DFT results

Task: estimate the evGW0@r2SCAN result for a Sb-for-Te substitution in Au1 K1 Te2 [#127] (1 in 16).
Answer: calculated widest DOS gap near the Fermi level EF 1.007 eV and calculated energy gap between occupied and unoccupied states 1.007 eV

Task: estimate the LDA result for a Mo-for-W substitution (next to 6 S) in S1 Se1 W1 [#187] (1 in 8).
Answer: calculated widest DOS gap near the Fermi level EF 0.666 eV and calculated energy gap between occupied and unoccupied states 0.666 eV
Experiment gives S1 Se1 W1 (P3m1) an optical gap of 1.84 eV (film, 1 layer, photoluminescence band centre).

Task: estimate the SCAN+rVV10 result for a Lu-for-Zr substitution in monoclinic ZrO2 (12.5% Lu).
Answer: calculated widest DOS gap near the Fermi level EF 4.261 eV and calculated energy gap between occupied and unoccupied states 0.000 eV
Experiment gives undoped ZrO2 (P21/c) a band gap of 5.3 eV.

Q: What does r2SCAN+rVV10 give for a neutral missing Te atom (site 5 of 6) in a sheet of Bi5 Sb1 Se3 Te6 (30-atom cell)?
A: The calculated widest DOS gap near the Fermi level EF is 0.314 eV and the calculated energy gap between occupied and unoccupied states is 0.314 eV.

Q: What does HSE06 give for Ge3 Na2 P3 [#2]?
A: The calculated widest DOS gap near the Fermi level EF is 1.765 eV and the calculated energy gap between occupied and unoccupied states is 1.765 eV.

Q: What does r2SCAN+D3(BJ) give for a Li-for-Sn substitution in cubic BaSnO3 (1 in 8)?
A: The calculated widest DOS gap near the Fermi level EF is 2.428 eV and the calculated energy gap between occupied and unoccupied states is 0.000 eV.
Experimentally, undoped BaSnO3 (perovskite, Pm-3m) has a band gap of 3.1 eV.

Task: estimate the DD-RSH-CAM result for a Nb-for-Hf substitution in Ge1 Hf2 O8 Ti1 [#10] (1 in 4).
Answer: calculated widest DOS gap near the Fermi level EF 2.594 eV, calculated energy gap between occupied and unoccupied states 1.707 eV and largest local spin magnetic moment μ_spin 0.515 Bohr magnetons

Q: What does HSE06 give for a Cr-for-Ag substitution in chalcopyrite AgAlTe2 (1 in 8)?
A: The calculated widest DOS gap near the Fermi level EF is 1.510 eV, the calculated energy gap between occupied and unoccupied states is 1.510 eV, the net magnetic moment of the simulation cell (spin only) is 5 Bohr magnetons and the largest local spin magnetic moment μ_spin is 4.332 Bohr magnetons.
In experiments on undoped AgAlTe2 (I-42d), the band gap is 2.27 eV (300 K, room-temperature measurement quoted from Tell et al.).